## tetragonal MnPd₂Sb (#123), ferromagnetic (001) sheets with alternating magnetization
GGA-PBE results
volume: 17 Å³ per atom
observed: MnPd2Sb (Fm-3m): volume 16.57 Å³/atom (diffraction)

## Ga3AlO6 (Cm), +2% uniaxial strain along [010], other dimensions held
GGA-PBEsol results
electron effective mass: 0.26 electron masses

## monoclinic GeSi₅N₈ (#6), (100) in-plane biaxial strain of -2.25%
LDA results
volume: 10 Å³ per atom

## ScInAl2O6 (R3), +1% biaxial strain in the (11-20) plane
GGA-PBEsol results
lattice constant a: 5.135 Å
lattice constant c: 13.39 Å
density: 5.089 g/cm³
mean distance to the nearest neighbour: 1.927 Å
shortest distance from Sc to its first shell of neighbours: 2.056 Å
longest distance from Sc to its first shell of neighbours: 2.198 Å